First-principles data

- Ba5Si3 (P4/ncc), Ga substituting for Si (next to 1 Si), 1 in 12: r2SCAN+SOC density of states within about 0.4 eV of the Fermi level 0.550 states/eV per atom
- PtPdSi2 (P21/m), point defect In_Si (site 1 of 2), under -3% of biaxial strain in the (010) plane (on the ordered crystal's own axes), 1 in 16: optB88-vdW density of states within about 0.4 eV of the Fermi level 0.222 states/eV per atom
- anatase-type ZrO2 (I41/amd), (001) surface, 8.1 Å film: HSE06@PBE calculated band gap 5.19 eV [measured: bulk ZrO2 (P21/c): band gap 5.5 eV]
- Ba6SnSiO10 (I-42m): r2SCAN volume 17.6 Å³/atom
- As, point defect Se_As in a sheet, under +2% of biaxial strain in its plane, 1 in 32: LDA substitution energy 0.75 eV
- KAuS (Cmcm), (100) surface, 12.5 Å film: WC ionization potential 4.47 eV
- Ga3P2Sb(11-20) slab (P3m1), 7.9 Å film: LDA calculated smallest direct gap 1.150 eV [measured: Ga3P2Sb (alloy, F-43m): band gap 1.65 eV (film)]
- MgZnTe2 (R3m), (11-20) surface, 6.6 Å film: HSE06@PBE calculated band gap 2.56 eV
- KLaO2 (R-3m), point defect Ba_La, 1 in 7: PBE0 calculated gap between filled and empty levels 0.000 eV, net spin moment of the cell 1 μB, largest spin moment on one atom 0.127 μB
- Nb3Al5 (Pmmm), point defect In_Al (site 1 of 4), 1 in 20: PBEsol density of states within about 0.4 eV of the Fermi level 0.527 states/eV per atom
- CrPCl (P3m1), atomically thin sheet, 2 layers: rev-vdW-DF2 cleavage energy 0.42 J/m2
- Mg3Cd3S5Se (P3m1): PBEsol calculated widest gap near the Fermi level 0.564 eV, calculated gap between filled and empty levels 0.564 eV
- CuGaW2O8 (P2), point defect N_O (site 3 of 4), 12.5% N: mBJ net spin moment of the cell 1 μB, largest spin moment on one atom 0.781 μB
- GeS2 (P42/nmc), atomically thin sheet, 1 layer: PBE+D3(BJ) cleavage energy 0.31 J/m2
- W3Ge2Si4(010) slab (Fmm2), 20.8 Å film: PBE surface energy 1.88 J/m2
- 2H-SnS2 (P-3m1), sheet, 2 layers: TPSS ionization potential 6.79 eV [measured: SnS2 (P-3m1): ionisation energy 6.44 eV (single crystal, 300 K, slight surface contamination, possible band bending, XPS)]